Simulation summary

HSE06 hybrid DFT run on rhombohedral CdGaSbTe (R3m, no. 160) finished: theoretical minimum direct band gap = 0.68 eV
HSE06 hybrid DFT run on BaAu2S2 (I41/amd) finished: theoretical minimum direct band gap = 2.56 eV; vs measured: optical gap = 2.49 eV (at an unstated temperature)
r2SCAN meta-GGA run on orthorhombic barium tantalum oxide BaTa6O16 (Amm2, no. 38) finished: theoretical minimum direct band gap = 3.50 eV
HSE06 hybrid DFT run on tetragonal Mg2TeSe (I-42d, no. 122) finished: theoretical minimum direct band gap = 3.27 eV, theoretical E_g (with SOC) = 3.08 eV